Calculations on wurtzite gallium phosphide (space group P63mc) with PET-OMat-S (machine-learned potential) yield a cell volume per atom of 20.9 Å3/atom. In experiments on GaP (F-43m), the volume is 20.24 Å³/atom (diffraction).
With DFT-PBEsol, we obtain for zirconium nitride fluoride (space group F-43m) a cell volume per atom of 11.4 Å3/atom.
Calculations on NbV3O10 (space group Pm) with DFT (r2SCAN) yield a cell volume per atom of 14.4 Å3/atom.
With rev-vdW-DF2, we obtain for WSSe (space group Imm2) a cell volume per atom of 19.6 Å3/atom.
Calculations on AgIn (space group P3m1) with DFT-PBE yield a cell volume per atom of 22.0 Å3/atom.
With PET-OMAD-S+D3(BJ) (machine-learned potential), we obtain for BiSbTe3 (space group R3m) a cell volume per atom of 30.6 Å3/atom.
Calculations on lithium thiogallate (space group Pna21) with DFT-PBEsol yield a cell volume per atom of 20.2 Å3/atom. In the lab, it shows a volume of 20.01 Å³/atom (diffraction).
Calculations on Zr2NiP (space group P21/m) with MACE-MPA-0 (machine-learned potential) yield a cell volume per atom of 16.6 Å3/atom.
With DFT-PBEsol, we obtain for Li9Bi2Sb (space group Immm) a cell volume per atom of 17.9 Å3/atom.
With MACE-MPA-0 (machine-learned potential), we obtain for NbV (space group Cmmm) a cell volume per atom of 15.9 Å3/atom.
Calculations on SnSSe (space group C2/m) with PBE+D3(BJ) yield a cell volume per atom of 24.0 Å3/atom.
With r2SCAN+D3(BJ), we obtain for HfZrSi2O8 (space group Pm) a cell volume per atom of 10.6 Å3/atom.
With DFT-PBE, we obtain for CdZnNbVO7 (space group P1) a cell volume per atom of 14.6 Å3/atom.
Calculations on HfTaN2 (space group P-6m2) with PET-MAD-S 1.6 (machine-learned potential) yield a cell volume per atom of 11.0 Å3/atom.
With MACE-MPA-0 (machine-learned potential), we obtain for ordered Sn0.25Ge0.75 (space group P-4m2) a cell volume per atom of 26.1 Å3/atom.
With DFT-PBEsol, we obtain for ordered Zr0.5Ti0.5Si2 (space group F222) a cell volume per atom of 15.1 Å3/atom.
Calculations on YSc2InN4 (space group I4/mmm) with PET-MAD-S 1.6 (machine-learned potential) yield a cell volume per atom of 12.6 Å3/atom.
Calculations on InBP2 (space group R3m) with PET-MAD-S 1.6 (machine-learned potential) yield a cell volume per atom of 18.2 Å3/atom.
With MACE-MPA-0+D3(BJ) (machine-learned potential), we obtain for ZrTi3S2O6 (space group C2/m) a cell volume per atom of 12.8 Å3/atom.
Calculations on Au2P3 (space group C2/m) with PET-OMat-S (machine-learned potential) yield a cell volume per atom of 19.4 Å3/atom. In experiments on it, the volume is 18.77 Å³/atom (diffraction).
Calculations on HfTi2Nb3N6 (space group Pmm2) with DFT-PBE yield a cell volume per atom of 10.6 Å3/atom.
With DFT-PBE, we obtain for Ga4AlSbAs4 (space group Cm) a cell volume per atom of 25.0 Å3/atom.
Calculations on In3P2Sb (space group I-4m2) with DFT-PBEsol yield a cell volume per atom of 28.3 Å3/atom.
Calculations on Cd2STe (space group P-4m2) with Stillinger-Weber (force field) yield a cell volume per atom of 29.1 Å3/atom.
With PET-MAD-S 1.6 (machine-learned potential), we obtain for Ca2P (space group R-3m) a cell volume per atom of 34.8 Å3/atom.
Calculations on NaGaGe2O6 (space group C2/c) with DFT-PBEsol yield a cell volume per atom of 11.5 Å3/atom. Experiment gives it a volume of 11.46 Å³/atom (293 K, diffraction).
With PET-OMAD-S (machine-learned potential), we obtain for ordered GaP0.5As0.5 (space group C2) a cell volume per atom of 21.4 Å3/atom.
With MACE-MPA-0 (machine-learned potential), we obtain for CePrH6 (space group P4/mmm) a cell volume per atom of 10.1 Å3/atom.
With DFT-PBEsol, we obtain for BaSrZr2O6 (space group Imm2) a cell volume per atom of 14.2 Å3/atom.
Calculations on Bi2NbVO8 (space group I-4m2) with PET-MAD-S 1.6+D3(BJ) (machine-learned potential) yield a cell volume per atom of 14.8 Å3/atom.
With DFT-PBEsol, we obtain for GaPO4 (space group I-4) a cell volume per atom of 15.1 Å3/atom. As measured, GaPO4 (P3121) has a volume of 12.60 Å³/atom (173 K, diffraction).
With EAM (force field), we obtain for fcc silver a cell volume per atom of 17.1 Å3/atom. Measurements on Ag (Fm-3m) find a volume of 16.87 Å³/atom (diffraction).